DFT results

Q: What does LDA give for Hf at the Sn position (HfSn) (6-fold site) in Sn3O4 (P2_1/c) (1 out of 12) (remark: doubtful: it includes the strain energy of another functional's geometry)?
A: The energy of substitution is -5.30 eV.

Task: estimate the HSE06 result for the (110) facet of Pd2Pt2Co (I4/mmm) (film 7.6 angstroms in thickness).
Answer: N(E) within ~0.2 eV of EF 0.447 states/eV per atom, spin polarization near the Fermi level -26.35 % and largest on-site spin moment 2.565 μ_B

Task: estimate the HSE06 result for a (11-20) surface slab of TiTa3C4 (thickness ≈ 8 Å, indexed as {110} in the underlying cubic cell, Nb substituted for the outermost Ta).
Answer: calculated Eg 0.00 eV

Task: estimate the MS2 result for Ga4Co6FeMn (I4/mmm).
Answer: magnetic moment 0.84 Bohr magnetons per atom

Q: What does PBEsol give for a neutral missing Ir atom (VIr) (4-fold site) in Ir3MnLa2Si4 (P-4m2) (supercell size: 30 atoms)?
A: The N(E) within ~0.4 eV of EF is 0.670 states/eV per atom, the spin polarization near the Fermi level is -11.67 %, the net magnetic moment of the simulation cell (spin only) is 7.724 μ_B and the largest on-site spin moment is 2.700 μ_B.

Task: estimate the r²SCAN result for Sc at the Hf position (ScHf) in HfBe2 (P6/mmm) (1 out of 12).
Answer: N(E) within ~0.4 eV of EF 0.522 states/eV per atom

Q: What does MS-PBEl give for the (101) facet of PdPt2Fe3 (P4/mmm) (film 10.4 angstroms in thickness)?
A: The magnetic moment is 1.75 Bohr magnetons per atom.

Task: estimate the r²SCAN+SOC result for Sb at the Se position (SbSe) (next to 3 Ta) in a sheet of MoTaSe4 (1 out of 24) (remark: doubtful: it includes the strain energy of another functional's geometry).
Answer: energy of substitution 2.42 eV

Task: estimate the r²SCAN result for Si at the Ge position (SiGe) in ZnMg3Ge2O8 (R-3m) (1 out of 4).
Answer: calculated widest gap in the density of states around EF 3.351 eV and calculated occupied-unoccupied gap 3.351 eV

Q: What does r²SCAN+SOC give for the (101) surface of BaRh2B2 (I4/mmm) (11.0 Å film)?
A: The calculated Eg is 0.00 eV.

Task: estimate the r²SCAN+D3(BJ)-ATM result for Al4Cu3 (R-3m).
Answer: ΔEf -0.10 eV/atom

Q: What does PBEsol give for InCu2IrSc4 (R-3m)?
A: The N(E) within ~0.2 eV of EF is 0.630 states/eV per atom, the Hill-averaged shear modulus GH is 43.14 GPa, the polycrystalline Young's modulus (Hill) is 113.9 GPa, the single-crystal elastic constant C11 is 169.2 GPa, the single-crystal elastic constant C12 is 87.89 GPa and the single-crystal elastic constant C13 is 59.75 GPa.

Task: estimate the r²SCAN result for Zr6CoCl15 (Im-3m).
Answer: lattice constant a 10.25 Å

Q: What does rMS-RPBEl give for As2SSe2 (C2/m)?
A: The median of the energy distribution of optical transitions is 2.412 eV.

Task: estimate the WC result for Hg at the B position (Hg_B) in BaB2VO6 (R-3) (1 out of 8).
Answer: net magnetic moment of the simulation cell (spin only) 3 μ_B and largest on-site spin moment 1.016 μ_B

Q: What does HSE06 give for Co at the Ir position (CoIr) in AlIr2Y3Mg3 (P31m) (1 out of 6)?
A: The N(E) within ~0.4 eV of EF is 0.514 states/eV per atom.

Q: What does PBEsol give for Ru3Co3TiTa (Pm)?
A: The ΔEf is -0.18 eV/atom.

Task: estimate the r²SCAN result for Nb at the Mn position (NbMn) in MnPt (P4/mmm) (1 out of 16).
Answer: spin polarization near the Fermi level -11.20 %, net magnetic moment of the simulation cell (spin only) 4.796 μ_B and largest on-site spin moment 4.155 μ_B

Task: estimate the HSE06 result for a neutral missing S atom (VS) (3-fold site) in Cd2CaCs2S4 (C2/m) (36-atom simulation cell, with respect to the elemental phases) (remark: doubtful: it includes the strain energy of another functional's geometry).
Answer: E_f 2.63 eV

Task: estimate the PBEsol result for Al4CoIr5 (P4/mmm).
Answer: bulk modulus K 253 GPa

Task: estimate the DD-RSH-CAM result for C substituting for Zn in ZnTe (F-43m) (1 in 16).
Answer: calculated widest gap in the density of states around EF 2.164 eV and calculated occupied-unoccupied gap 2.164 eV
In the lab, undoped ZnTe (F-43m) shows a band gap of 2.39 eV (2 K).

Q: What does r²SCAN+rVV10 give for the (100) facet of Pd2Pt3Fe4 (C2/m) (film 8.0 angstroms in thickness)?
A: The N(E) within ~0.2 eV of EF is 0.704 states/eV per atom and the largest on-site spin moment is 3.515 μ_B.

Task: estimate the HSE06 result for La at the Nb position (LaNb) (12-fold site) in Nb5Te4 (I4/m) (1 out of 15).
Answer: N(E) within ~0.4 eV of EF 0.486 states/eV per atom

Q: What does r²SCAN+rVV10 give for RuBaP (P4/nmm)?
A: The N(E) within ~0.2 eV of EF is 0.568 states/eV per atom.